Simulation summary

SrFe2SnO6 (#123); PET-OMat-S (machine-learned potential); Voigt–Reuss–Hill shear modulus: 68.82 GPa; Young's modulus (Voigt–Reuss–Hill average): 177.5 GPa; elastic stiffness c11: 206.9 GPa; elastic stiffness c12: 106.4 GPa; elastic stiffness c13: 103.6 GPa; elastic stiffness c33: 225.9 GPa
InGa2AlSb4 (#8); MACE-MPA-0 (machine-learned potential); Voigt–Reuss–Hill shear modulus: 23.22 GPa; Young's modulus (Voigt–Reuss–Hill average): 59.89 GPa
zinc-blende GaAs (#216); DFT (PBE); Voigt–Reuss–Hill shear modulus: 40.60 GPa; Young's modulus (Voigt–Reuss–Hill average): 99.67 GPa; elastic stiffness c11: 99.43 GPa; elastic stiffness c12: 41.76 GPa; elastic stiffness c44: 51.05 GPa [expt.: shear modulus = 46.6 GPa, Young's modulus = 116 GPa, C11 = 118.1 GPa, C12 = 53.8 GPa (cubic, single crystal), C44 = 59.4 GPa (at room temperature, on a single crystal)]
hexagonal-diamond Ge (#194), 2H diamond input geometry; DFT-LDA (remark: doubtful); Voigt–Reuss–Hill shear modulus: 50.15 GPa; Young's modulus (Voigt–Reuss–Hill average): 122.6 GPa; elastic stiffness c11: 144.6 GPa; elastic stiffness c12: 51.69 GPa; elastic stiffness c13: 22.54 GPa; elastic stiffness c33: 179.4 GPa [expt.: Ge (Fd-3m): shear modulus = 56.4 GPa (treated as isotropic solid), Young's modulus = 133 GPa (single crystal, 298 K, whisker, along its axis)]
Hf2GeSiO8 (#65); MACE-MPA-0 (machine-learned potential); Voigt–Reuss–Hill shear modulus: 115.6 GPa; Young's modulus (Voigt–Reuss–Hill average): 293.4 GPa; Poisson's ratio from the Hill-averaged bulk and shear moduli: 0.269; longitudinal sound speed in the polycrystalline material: 6.943 km s⁻¹; transverse elastic wave velocity in the polycrystal: 3.901 km s⁻¹; Debye temperature ΘD from the average sound velocity: 587.1 K
Ti4PdPt3Si4 (P-43m); PET-MAD-S 1.6 (machine-learned potential); Voigt–Reuss–Hill shear modulus: 71.66 GPa; Young's modulus (Voigt–Reuss–Hill average): 189.2 GPa; elastic stiffness c11: 245.3 GPa; elastic stiffness c12: 140.2 GPa; elastic stiffness c44: 88.24 GPa; Poisson's ratio from the Hill-averaged bulk and shear moduli: 0.320
rutile-type SiO2; DFT (PBE); Voigt–Reuss–Hill shear modulus: 201.6 GPa; Young's modulus (Voigt–Reuss–Hill average): 484.3 GPa; elastic stiffness c11: 391.4 GPa; elastic stiffness c12: 164.4 GPa; elastic stiffness c13: 176.3 GPa [expt.: shear modulus = 220 GPa (stishovite), Young's modulus = 536.2 GPa (single crystal, Hill average of measured single-crystal constants), C11 = 455 GPa (single crystal, Brillouin scattering), C12 = 207 GPa (stishovite, Brillouin scattering), C13 = 203 GPa (stishovite (rutile structure), 298 K)]
ordered Ga0.8Al0.2As (#44); GFN1-xTB (tight binding); Voigt–Reuss–Hill shear modulus: 28.33 GPa; Young's modulus (Voigt–Reuss–Hill average): 72.35 GPa
CaMg2N2 (#164); WC; Voigt–Reuss–Hill shear modulus: 75.22 GPa; Young's modulus (Voigt–Reuss–Hill average): 180.6 GPa; elastic stiffness c11: 211.5 GPa; elastic stiffness c12: 60.70 GPa; elastic stiffness c13: 51.36 GPa
Cd3S2Se (#119); PET-OMat-S (machine-learned potential); Voigt–Reuss–Hill shear modulus: 16.73 GPa; Young's modulus (Voigt–Reuss–Hill average): 45.16 GPa; elastic stiffness c11: 78.10 GPa; elastic stiffness c12: 28.72 GPa; elastic stiffness c13: 43.64 GPa; elastic stiffness c33: 63.01 GPa
AgScV2O6 (#123); PET-OMat-S (machine-learned potential); Voigt–Reuss–Hill shear modulus: 63.74 GPa; Young's modulus (Voigt–Reuss–Hill average): 171.1 GPa; elastic stiffness c11: 261.6 GPa; elastic stiffness c12: 121.5 GPa; elastic stiffness c13: 125.0 GPa; elastic stiffness c33: 379.0 GPa
ordered Hg0.5Zn0.5Se (#186); DFT (PBEsol); Voigt–Reuss–Hill shear modulus: 18.88 GPa; Young's modulus (Voigt–Reuss–Hill average): 50.91 GPa; elastic stiffness c11: 77.99 GPa; elastic stiffness c12: 44.72 GPa; elastic stiffness c13: 39.61 GPa; elastic stiffness c33: 102.2 GPa
elpasolite K2LiScF6, pressurized to 6 GPa; DFT (PBE); Voigt–Reuss–Hill shear modulus: 34.38 GPa; Young's modulus (Voigt–Reuss–Hill average): 89.19 GPa; elastic stiffness c11: 113.2 GPa; elastic stiffness c12: 53.28 GPa; elastic stiffness c44: 37.70 GPa
CdGa2S4 (#227); PET-MAD-S 1.6+D3(BJ) (machine-learned potential); Voigt–Reuss–Hill shear modulus: 26.81 GPa; Young's modulus (Voigt–Reuss–Hill average): 72.80 GPa; elastic stiffness c11: 97.95 GPa; elastic stiffness c12: 79.05 GPa; elastic stiffness c44: 52.10 GPa; Poisson's ratio from the Hill-averaged bulk and shear moduli: 0.358
InAl2P3 (I-4m2); GFN1-xTB (tight binding); Voigt–Reuss–Hill shear modulus: 31.32 GPa; Young's modulus (Voigt–Reuss–Hill average): 81.80 GPa; elastic stiffness c11: 118.7 GPa; elastic stiffness c12: 37.09 GPa; elastic stiffness c13: 56.94 GPa; elastic stiffness c33: 93.81 GPa
CrFeO3 (#161); SevenNet-0 (machine-learned potential); Voigt–Reuss–Hill shear modulus: 65.18 GPa; Young's modulus (Voigt–Reuss–Hill average): 170.9 GPa; elastic stiffness c11: 238.8 GPa; elastic stiffness c12: 115.2 GPa; elastic stiffness c13: 105.8 GPa; elastic stiffness c33: 226.9 GPa
In5GaP5Sb (P3m1), on the lattice of In5GaAs5Sb; PET-MAD-S 1.6 (machine-learned potential); Voigt–Reuss–Hill shear modulus: 28.63 GPa; Young's modulus (Voigt–Reuss–Hill average): 70.04 GPa; elastic stiffness c11: 79.67 GPa; elastic stiffness c12: 24.59 GPa; elastic stiffness c13: 18.03 GPa; elastic stiffness c33: 99.96 GPa
ordered InP0.5As0.5 (#156); r2SCAN meta-GGA; Voigt–Reuss–Hill shear modulus: 31.52 GPa; Young's modulus (Voigt–Reuss–Hill average): 81.02 GPa; elastic stiffness c11: 111.7 GPa; elastic stiffness c12: 41.99 GPa; elastic stiffness c13: 34.71 GPa
PbPtCl6 (#166); SevenNet-l3i5 (machine-learned potential) (remark: doubtful: it relaxed to a cell whose proportions differ from the given one's by over 8%); Voigt–Reuss–Hill shear modulus: 5.94 GPa; Young's modulus (Voigt–Reuss–Hill average): 15.78 GPa; elastic stiffness c11: 16.91 GPa; elastic stiffness c12: 9.03 GPa; elastic stiffness c13: 11.10 GPa; elastic stiffness c33: 62.64 GPa
GdZnPb (#194); SevenNet-l3i5 (machine-learned potential) (remark: doubtful: it relaxed to a cell whose proportions differ from the given one's by over 8%); Voigt–Reuss–Hill shear modulus: 13.16 GPa; Young's modulus (Voigt–Reuss–Hill average): 36.41 GPa; elastic stiffness c11: 79.88 GPa; elastic stiffness c12: 58.08 GPa; elastic stiffness c13: 44.96 GPa; elastic stiffness c33: 48.11 GPa
CaPbF4 (#166); PET-MAD-S 1.6 (machine-learned potential); Voigt–Reuss–Hill shear modulus: 29.47 GPa; Young's modulus (Voigt–Reuss–Hill average): 78.48 GPa; elastic stiffness c11: 112.2 GPa; elastic stiffness c12: 59.36 GPa; elastic stiffness c13: 59.07 GPa; elastic stiffness c33: 120.0 GPa
In2GaAlSe6 (#8); MACE-MPA-0+D3(BJ) (machine-learned potential); Voigt–Reuss–Hill shear modulus: 18.57 GPa; Young's modulus (Voigt–Reuss–Hill average): 49.72 GPa; Poisson's ratio from the Hill-averaged bulk and shear moduli: 0.339; longitudinal sound speed in the polycrystalline material: 3.730 km s⁻¹; transverse elastic wave velocity in the polycrystal: 1.842 km s⁻¹; Debye temperature ΘD from the average sound velocity: 212.6 K
WMoS6 (P4/mmm); PET-MAD-S 1.6 (machine-learned potential); Voigt–Reuss–Hill shear modulus: 33.16 GPa; Young's modulus (Voigt–Reuss–Hill average): 90.38 GPa; elastic stiffness c11: 152.2 GPa; elastic stiffness c12: 124.5 GPa; elastic stiffness c13: 49.19 GPa; elastic stiffness c33: 237.9 GPa
NiAg (#166); SevenNet-l3i5 (machine-learned potential); Voigt–Reuss–Hill shear modulus: 43.79 GPa; Young's modulus (Voigt–Reuss–Hill average): 118.4 GPa; elastic stiffness c11: 222.7 GPa; elastic stiffness c12: 117.5 GPa; elastic stiffness c13: 80.83 GPa; elastic stiffness c33: 199.6 GPa
ordered MgCl1.5Br0.5 (#156); PET-OMat-S+D3(BJ) (machine-learned potential); Voigt–Reuss–Hill shear modulus: 14.42 GPa; Young's modulus (Voigt–Reuss–Hill average): 36.63 GPa; elastic stiffness c11: 72.48 GPa; elastic stiffness c12: 22.84 GPa; elastic stiffness c13: 10.76 GPa; elastic stiffness c33: 30.56 GPa
Li2TaSbO6 (#146); SevenNet-0 (machine-learned potential); Voigt–Reuss–Hill shear modulus: 89.21 GPa; Young's modulus (Voigt–Reuss–Hill average): 217.7 GPa; elastic stiffness c11: 231.3 GPa; elastic stiffness c12: 52.19 GPa; elastic stiffness c13: 89.09 GPa; elastic stiffness c33: 252.6 GPa
Ge3Si7 (R3m); MACE-MPA-0 (machine-learned potential); Voigt–Reuss–Hill shear modulus: 46.87 GPa; Young's modulus (Voigt–Reuss–Hill average): 118.2 GPa; elastic stiffness c11: 155.8 GPa; elastic stiffness c12: 51.84 GPa; elastic stiffness c13: 40.55 GPa; elastic stiffness c33: 165.4 GPa
BaPbF2I2 (#166); SevenNet-0 (machine-learned potential); Voigt–Reuss–Hill shear modulus: 7.10 GPa; Young's modulus (Voigt–Reuss–Hill average): 19.38 GPa; elastic stiffness c11: 49.11 GPa; elastic stiffness c12: 29.44 GPa; elastic stiffness c13: 12.97 GPa; elastic stiffness c33: 25.68 GPa
InGa2Sb3 (R3); MACE-MPA-0 (machine-learned potential); Voigt–Reuss–Hill shear modulus: 23.41 GPa; Young's modulus (Voigt–Reuss–Hill average): 60.03 GPa; elastic stiffness c11: 78.21 GPa; elastic stiffness c12: 34.88 GPa; elastic stiffness c13: 23.93 GPa; elastic stiffness c33: 91.20 GPa
Cu3PS4 (#6); PET-OMAD-S (machine-learned potential); Voigt–Reuss–Hill shear modulus: 25.13 GPa; Young's modulus (Voigt–Reuss–Hill average): 68.35 GPa; Poisson's ratio from the Hill-averaged bulk and shear moduli: 0.360; longitudinal sound speed in the polycrystalline material: 5.189 km s⁻¹; transverse elastic wave velocity in the polycrystal: 2.429 km s⁻¹; Debye temperature ΘD from the average sound velocity: 316.3 K
In3Sb2As (#119); PET-OMAD-S (machine-learned potential); Voigt–Reuss–Hill shear modulus: 21.63 GPa; Young's modulus (Voigt–Reuss–Hill average): 56.03 GPa; elastic stiffness c11: 78.97 GPa; elastic stiffness c12: 22.18 GPa; elastic stiffness c13: 36.31 GPa; elastic stiffness c33: 62.30 GPa
Si4GeSn3 (Cm); PET-MAD-S 1.6 (machine-learned potential); Voigt–Reuss–Hill shear modulus: 34.62 GPa; Young's modulus (Voigt–Reuss–Hill average): 87.65 GPa; Poisson's ratio from the Hill-averaged bulk and shear moduli: 0.266; Vickers hardness (empirical model): 5.227 GPa; longitudinal sound speed in the polycrystalline material: 4.977 km s⁻¹; transverse elastic wave velocity in the polycrystal: 2.811 km s⁻¹